Computed values

Calculations on trigonal ordered Ga0.5Al0.5N in No. 156 (external pressure of 12 GPa) with PBEsol yield a density of 5.008 g/cm³, a mean distance to the nearest neighbour of 1.874 Å and a shortest distance from Ga to another atom of 1.899 Å.
Calculations on wurtzite LiF with PBE yield a density of 2.086 g/cm³, a mean distance to the nearest neighbour of 1.885 Å, a lattice constant a of 3.122 Å, a lattice constant c of 4.893 Å and a mean distance from the F site to its 4 nearest neighbours of 1.887 Å. When LiF (phase not stated) is measured, the density is 2.64 g/cm³ (single crystal, 4 K).
With PBE, we obtain for monoclinic TiPd3Si3Ge in No. 6 a density of 7.027 g/cm³, a mean distance to the nearest neighbour of 2.511 Å, a lattice constant a of 5.929 Å, a lattice constant b of 3.146 Å, a lattice constant c of 6.638 Å and a β of the conventional cell of 90.60 °.
With PBE, we obtain for tetragonal CoO in No. 131 a density of 6.397 g/cm³, a mean distance to the nearest neighbour of 1.885 Å, a lattice constant a of 2.742 Å, a lattice constant c of 5.174 Å and a mean distance from the Co site to its 4 nearest neighbours of 1.885 Å. Experimentally, CoO (rock salt, Fm-3m) has a density of 6.44 g/cm³ (303 K, X-ray density).
Calculations on PbVCSn in P3m1 with PBEsol yield a density of 8.025 g/cm³, a mean distance to the nearest neighbour of 2.212 Å, a lattice constant a of 3.446 Å, a lattice constant c of 7.826 Å and a mean distance from the Pb site to its 4 nearest neighbours of 2.939 Å.
With PBEsol, we obtain for Mn3Co3In2N2 in Pmmm a density of 8.960 g/cm³, a mean distance to the nearest neighbour of 2.056 Å, a lattice constant a of 3.761 Å, a lattice constant b of 3.879 Å, a lattice constant c of 7.612 Å and a mean distance from the In site to its 12 nearest neighbours of 2.698 Å.
With PBEsol, we obtain for cubic PdFe in No. 221 (remark: not the ground state) a density of 9.998 g/cm³, a mean distance to the nearest neighbour of 2.597 Å, a lattice constant a of 2.998 Å and a mean distance from the Pd site to its 8 nearest neighbours of 2.597 Å.
With PBEsol, we obtain for orthorhombic BaPbZr2O6 in No. 25 a density of 7.081 g/cm³, a mean distance to the nearest neighbour of 2.184 Å, a lattice constant a of 4.171 Å, a lattice constant b of 8.333 Å, a lattice constant c of 4.203 Å and a mean distance from the Zr site to its 6 nearest neighbours of 2.098 Å.
With PBEsol, we obtain for cubic MoRh3 in No. 221 a density of 12.15 g/cm³, a mean distance to the nearest neighbour of 2.694 Å, a lattice constant a of 3.810 Å and a mean distance from the Mo site to its 12 nearest neighbours of 2.694 Å.
With PBE, we obtain for tetragonal PbZn2PSb in No. 99 a density of 6.279 g/cm³, a mean distance to the nearest neighbour of 2.718 Å, a lattice constant a of 4.082 Å, a lattice constant c of 7.789 Å and a mean distance from the Sb site to its 4 nearest neighbours of 2.721 Å.
With PBEsol, we obtain for orthorhombic NbW2Ge6 in No. 21 a density of 10.87 g/cm³, a mean distance to the nearest neighbour of 2.628 Å, a lattice constant a of 4.871 Å, a lattice constant b of 8.384 Å, a lattice constant c of 6.707 Å and a mean distance from the Ge site to its 10 nearest neighbours of 2.737 Å.
With PBEsol, we obtain for PtAg3 in Cmmm a density of 13.31 g/cm³, a mean distance to the nearest neighbour of 2.765 Å, a lattice constant a of 2.857 Å, a lattice constant b of 4.735 Å, a lattice constant c of 9.570 Å and a mean distance from the Pt site to its 14 nearest neighbours of 2.947 Å.
With PBE, we obtain for rhombohedral Ba3Mg2HgB3O9F3 in No. 146 a density of 4.826 g/cm³, a mean distance to the nearest neighbour of 1.764 Å, a lattice constant a of 9.047 Å, a lattice constant c of 13.03 Å and a mean distance from the Hg site to its 3 nearest neighbours of 2.210 Å.
With PBEsol, we obtain for Cd2SeTe in R3m a density of 5.747 g/cm³, a mean distance to the nearest neighbour of 2.681 Å, a lattice constant a of 4.450 Å, a lattice constant c of 21.80 Å and a shortest distance from Cd to another atom of 2.633 Å.
Calculations on tetragonal LaCuTi2O6 in No. 123 with PBE yield a density of 5.540 g/cm³, a mean distance to the nearest neighbour of 2.091 Å, a lattice constant a of 3.868 Å, a lattice constant c of 7.896 Å and a mean distance from the Cu site to its 12 nearest neighbours of 2.822 Å.
With PBEsol, we obtain for PbSi3C2Ge2 in P3m1 a density of 5.957 g/cm³, a mean distance to the nearest neighbour of 2.180 Å, a lattice constant a of 3.169 Å, a lattice constant c of 14.77 Å and a mean distance from the Pb site to its 10 nearest neighbours of 3.171 Å.
With PBE, we obtain for TiTaO4 in Cmmm a density of 7.071 g/cm³, a mean distance to the nearest neighbour of 2.018 Å, a lattice constant a of 6.678 Å, a lattice constant b of 6.814 Å, a lattice constant c of 3.022 Å and a shortest distance from Ti to another atom of 2.012 Å.
Calculations on orthorhombic ordered Al0.75In0.25Sb0.5As0.5 in No. 25 with PBEsol yield a density of 4.490 g/cm³, a mean distance to the nearest neighbour of 2.559 Å, a lattice constant a of 4.246 Å, a lattice constant b of 4.267 Å, a lattice constant c of 12.03 Å and a mean distance from the In site to its 4 nearest neighbours of 2.702 Å.
Calculations on PbHgSSe in R3m with PBEsol yield a density of 6.896 g/cm³, a mean distance to the nearest neighbour of 2.672 Å, a lattice constant a of 4.218 Å, a lattice constant c of 24.32 Å and a mean distance from the Hg site to its 4 nearest neighbours of 2.591 Å.
With PBE, we obtain for CdZn2O3 in P3m1 a density of 5.820 g/cm³, a mean distance to the nearest neighbour of 2.026 Å, a lattice constant a of 3.383 Å, a lattice constant c of 16.76 Å and a mean distance from the Cd site to its 4 nearest neighbours of 2.194 Å.
Calculations on orthorhombic WV3O8 in No. 65 with PBEsol yield a density of 6.378 g/cm³, a mean distance to the nearest neighbour of 1.921 Å, a lattice constant a of 6.467 Å, a lattice constant b of 6.558 Å, a lattice constant c of 5.706 Å and a mean distance from the W site to its 6 nearest neighbours of 1.941 Å.
Calculations on monoclinic Pb2SiN4 in No. 9 with PBE yield a density of 8.470 g/cm³, a mean distance to the nearest neighbour of 1.936 Å, a lattice constant a of 7.203 Å, a lattice constant b of 10.97 Å, a lattice constant c of 6.103 Å and a β of the conventional cell of 125.8 °.
Calculations on tetragonal Ba3RhTaO7 in No. 107 with PBEsol yield a density of 7.581 g/cm³, a mean distance to the nearest neighbour of 2.161 Å, a lattice constant a of 4.057 Å, a lattice constant c of 21.50 Å and a mean distance from the Ta site to its 6 nearest neighbours of 2.009 Å.
With PBEsol, we obtain for rhombohedral LiAsF6 in No. 148 a density of 3.401 g/cm³, a mean distance to the nearest neighbour of 1.793 Å, a lattice constant c of 13.14 Å and a mean distance from the As site to its 6 nearest neighbours of 1.759 Å. Experiment gives it a = 5.016, c = 13.028 Å (powder XRD).